Simulation summary

compound & symmetry & case & theory & remark & result & measured \\
\hline
SmTl3 & Pm-3m & - & r2SCAN & - & density of states within about 0.2 eV of the Fermi level 1.525 states/eV per atom; mean Fermi velocity 3.220 10⁵ m/s; spin polarisation near the Fermi level 63.07 %; largest spin moment on one atom 5.775 μB & - \\
Mg$_3$S$_4$Se$_2$Zn$_3$ & P3m1 & P$_{\mathrm{S}}$ defect (site 3 of 4), 25% P substitution & r2SCAN & - & lattice constant a 3.949 Å; lattice constant c 19.83 Å; mean distance from the doped site to its 4 nearest neighbours 2.416 Å; change in volume per atom 0.412 % & - \\
InSn(110) & I4$_1$/amd & 6.9-Å-thick slab & r2SCAN & - & mean distance to the nearest neighbour 3.146 Å; distance between the film's outermost nuclei 5.287 Å; shortest distance between two atoms 3.084 Å & - \\
ZnSe & Cmc21 & - & Stillinger-Weber (force field) & - & volume 22.8 Å³ per atom & ZnSe (F-43m): volume = 22.76 Å³/atom (diffraction) \\
Hf$_5$In$_2$Nb(100) & I4/mmm & 10.8-Å-thick slab & SG4 & doubtful: it includes the strain energy of another functional's geometry & surface energy 1.78 J/m² & - \\
KSmF4 & Pnma & - & SevenNet-l3i5+D3(BJ) (machine-learned potential) & - & volume 14.8 Å³ per atom & volume = 15.10 Å³/atom (diffraction) \\
Au$_2$CaZn$_5$(100) & Immm & 9.5-Å-thick slab & r²SCAN+SOC & - & work function 3.82 eV & - \\
B$_2$CaO$_6$Sn & R$\bar{3}$ & V$_{\mathrm{B}}$[0] defect, 40-atom host supercell & r²SCAN+D3(BJ) & - & net spin moment of the cell 3 μB; largest spin moment on one atom 0.831 μB & - \\
Bi$_2$Hg$_{13}$Se$_9$Te$_6$ & P1 & far configuration & r2SCAN & - & calculated widest gap near the Fermi level 0.369 eV; calculated gap between filled and empty levels 0.000 eV & - \\
N$_4$Ta$_2$Zr & Cmcm & Ta$_{\mathrm{Zr}}$[0] defect, 42-atom host supercell & r2SCAN & - & mean outward shift of the defect site's first shell of neighbours -0.100 Å; largest shift of a host atom 0.240 Å & - \\
PPtS & P2$_1$3 & - & LDA & - & density of states within about 0.4 eV of the Fermi level 0.488 states/eV per atom & - \\
LaO$_6$OsRb$_2$ & Fm$\bar{3}$m & Sc$_{\mathrm{La}}$ defect, 1-in-4 replacement & HSE06 & - & substitution energy 1.00 eV & - \\